DFT results

Task: estimate the r2SCAN result for ScZrCu in #69.
Answer: reflectance at a wavelength of 450 nm 54 %, reflectance at a wavelength of 550 nm 60 %, reflectance at a wavelength of 633 nm 71 % and reflectance at a wavelength of 650 nm 71 %

Q: What does r2SCAN+U give for tricobalt tellurate in #15?
A: The electron effective mass along [010] is 0.38 m0, the m_e* at 14° from the ab-plane normal is 0.40 m0 and the electron effective mass at 14° from the a axis is 0.44 m0.

Task: estimate the r2SCAN result for tetragonal Rb2TeI6 in P4/mnc.
Answer: band gap E_g neglecting spin-orbit coupling (r2SCAN) 1.64 eV
Measurements on Rb2TeI6 (P4/mnc) find an optical gap of 1.43 eV (optical).

Q: What does r2SCAN+rVV10 give for Ge4Se9 in #29?
A: The Ge 4s orbital occupancy per atom is 1.3, the VBM-referenced center of mass of the occupied Ge 4s partial DOS is -9.41 eV, the Ge 4p orbital occupancy per atom is 2.3, the Se 4p orbital occupancy per atom is 4.3 and the VBM-referenced center of mass of the occupied Se 4p partial DOS is -2.29 eV.

Q: What does r2SCAN+rVV10 give for V2Te in #129?
A: The V 3d projected DOS at the Fermi level (states/eV per V atom) is 0.69, the Te 5s projected DOS at the Fermi level (states/eV per Te atom) is 0.016 and the Te 5p projected DOS at the Fermi level (states/eV per Te atom) is 0.18.

Task: estimate the r2SCAN result for AuSn2P in #160.
Answer: perceptual lightness L* 89, color coordinate a* 0.00, yellowness (b*) 2 and CIELAB chroma 2

Q: What does r2SCAN give for K2Ag2PbF6 in #12?
A: The K 3p orbital occupancy per atom is 6.0, the VBM-referenced center of mass of the occupied K 3p partial DOS is -11.60 eV, the Ag 4d orbital occupancy per atom is 9.9, the VBM-referenced center of mass of the occupied Ag 4d partial DOS is -1.42 eV, the Pb 6s orbital occupancy per atom is 1.9 and the VBM-referenced center of mass of the occupied Pb 6s partial DOS is -5.06 eV.

Task: estimate the r2SCAN result for Ca2Ga2GeO7 in #4.
Answer: Ga 4s orbital occupancy per atom 0.5, VBM-referenced center of mass of the occupied Ga 4s partial DOS -5.12 eV, Ga 4p orbital occupancy per atom 0.8, VBM-referenced center of mass of the occupied Ga 4p partial DOS -2.96 eV, Ge 4s orbital occupancy per atom 0.6 and VBM-referenced center of mass of the occupied Ge 4s partial DOS -6.69 eV

Task: estimate the r2SCAN result for Ba6PtO5 in #12.
Answer: m_e* 0.97 m0

Q: What does r2SCAN+rVV10 give for Cs2Cu2AuBr6 in #12?
A: The reflectance at a wavelength of 450 nm is 12 %, the reflectance at a wavelength of 550 nm is 12 %, the reflectance at a wavelength of 633 nm is 13 % and the reflectance at a wavelength of 650 nm is 14 %.

Q: What does r2SCAN give for Sr2Ca3Ga5Si5 in #187?
A: The 11 component of the elastic stiffness tensor in Voigt notation is 148 GPa, the 12 component of the elastic stiffness tensor in Voigt notation is 47.8 GPa, the 13 component of the elastic stiffness tensor in Voigt notation is 25.9 GPa, the 33 component of the elastic stiffness tensor in Voigt notation is 75.8 GPa and the 44 component of the elastic stiffness tensor in Voigt notation is 42.4 GPa.

Task: estimate the r2SCAN result for La2Ir4SbAs3 in #115.
Answer: perceptual lightness L* 73, color coordinate a* 0.00, yellowness (b*) 4 and CIELAB chroma 4

Task: estimate the r2SCAN+rVV10 result for Cs2AgNbS4 in #70.
Answer: band gap pressure coefficient 0.9 meV/GPa, theoretical hydrostatic deformation potential of the gap (dE_g/dlnV) -0.02 eV, theoretical volume deformation potential of the minimum direct band gap -0.01 eV and bulk modulus 18.0 GPa

Task: estimate the r2SCAN result for Ca2Ru2SnSi in #99.
Answer: reflectance at a wavelength of 450 nm 40 %, reflectance at a wavelength of 550 nm 45 %, reflectance at a wavelength of 633 nm 45 % and reflectance at a wavelength of 650 nm 45 %

Task: estimate the r2SCAN result for Zr5Si2Te2 in #64 (remark: metallic, and in good metals electrons carry most of the heat).
Answer: B/G 1.72, longitudinal elastic wave velocity (v_l) 5.35 km s⁻¹, speed of sound (transverse waves) 3.06 km s⁻¹, Debye velocity 3.40 km s⁻¹, Debye temperature (Θ_D) 367 K and κ_L,min 0.84 W/(m K)

Q: What does r2SCAN+rVV10 give for Na2BaPuCl8 in #10?
A: The m_e* (DOS) is 6.1 m0, the electron effective density of states (Nc) at 300 K is 3.8e+20 cm⁻³, the separation between the lowest conduction band and the next one of the same spin is 0.16 eV, the exchange splitting between the conduction band minima of the two spin channels is 1.12 eV, the m_h* is 1.3 m0 and the density-of-states mass m_d* for holes is 3.5 m0.

Q: What does r2SCAN give for Ti5Pt3O in #193?
A: The Ti 3d orbital occupancy per atom is 2.8, the centre of gravity of the occupied Ti 3d states with respect to the Fermi energy is -2.25 eV, the Pt 5d orbital occupancy per atom is 8.8, the centre of gravity of the occupied Pt 5d states with respect to the Fermi energy is -4.32 eV, the O 2p orbital occupancy per atom is 5.0 and the centre of gravity of the occupied O 2p states with respect to the Fermi energy is -6.64 eV.

Task: estimate the r2SCAN+rVV10 result for C11H13N5 in #2.
Answer: theoretical smallest direct gap 4.28 eV

Task: estimate the r2SCAN+rVV10 result for Rb2CoMnS4 in #70.
Answer: transport spin polarisation 100 %

Task: estimate the r2SCAN result for ScIrPdGa in I-4m2.
Answer: ε_2 at 3 eV excluding the intraband (Drude) term 12 and ε_2 at 5 eV excluding the intraband (Drude) term 12

Task: estimate the r2SCAN result for ThCrB4 in Pbam.
Answer: Th 6d orbital occupancy per atom 2.5, centre of gravity of the occupied Th 6d states with respect to the Fermi energy -4.13 eV, Th 5f orbital occupancy per atom 0.6, centre of gravity of the occupied Th 5f states with respect to the Fermi energy -2.56 eV, Cr 3d orbital occupancy per atom 4.9 and centre of gravity of the occupied Cr 3d states with respect to the Fermi energy -2.31 eV

Q: What does r2SCAN give for Ca2Cu3Al in #194?
A: The 11 component of the elastic stiffness tensor in Voigt notation is 113 GPa, the 12 component of the elastic stiffness tensor in Voigt notation is 38.0 GPa, the 13 component of the elastic stiffness tensor in Voigt notation is 41.8 GPa, the 33 component of the elastic stiffness tensor in Voigt notation is 126 GPa and the 44 component of the elastic stiffness tensor in Voigt notation is 31.0 GPa.

Task: estimate the HSE06 result for NaSr3MoO6 in #15.
Answer: theoretical smallest direct gap 1.45 eV

Task: estimate the r2SCAN result for Ce4CmO10 in #139.
Answer: energy separation to the next valence band of the same spin 0.18 eV

Q: What does r2SCAN give for BaAl2GeO6 in C2/c?
A: The effective hole mass parallel to b is 1.8 m0, the effective hole mass along a direction 5° from the a axis is 3.1 m0 and the hole effective mass m_h* at 5° from the (001) normal is 3.1 m0.

Q: What does r2SCAN give for Sr2Pt3AgAl4 in #115?
A: The shortest Pt–Al bond length is 2.52 Å, the shortest Ag–Al bond length is 2.57 Å and the shortest Sr–Pt bond length is 3.37 Å.

Q: What does r2SCAN give for BaCa2Ag2 in I4/mmm?
A: The real part of the dielectric constant at a wavelength of 633 nm is -10 and the Im(ε) at 633 nm is 6.0.

Task: estimate the r2SCAN result for YScMg2 in #123.
Answer: net spin moment 0.1 Bohr magnetons per atom

Q: What does r2SCAN give for ScZrZnIn in #47?
A: The electric field gradient V_zz at In is -11.0 ×10²¹ V/m², the asymmetry parameter of the electric field gradient at In is 0.55, the magnitude of the In quadrupole coupling constant is 205 MHz and the highest ν_NQR(In) is 33.3 MHz.

Q: What does r2SCAN+rVV10 give for Ba2LaYS4 in #10?
A: The cell volume per atom is 27 Å3/atom.

Q: What does r2SCAN give for Mg2Ir2Si3 in #12?
A: The Ir 5d orbital occupancy per atom is 8.3, the centre of gravity of the occupied Ir 5d states with respect to the Fermi energy is -3.77 eV, the Si 3p orbital occupancy per atom is 3.0 and the centre of gravity of the occupied Si 3p states with respect to the Fermi energy is -4.60 eV.

Q: What does r2SCAN give for Ba4Zn3Ge5 in #187?
A: The formation energy per atom is -0.6 eV/atom.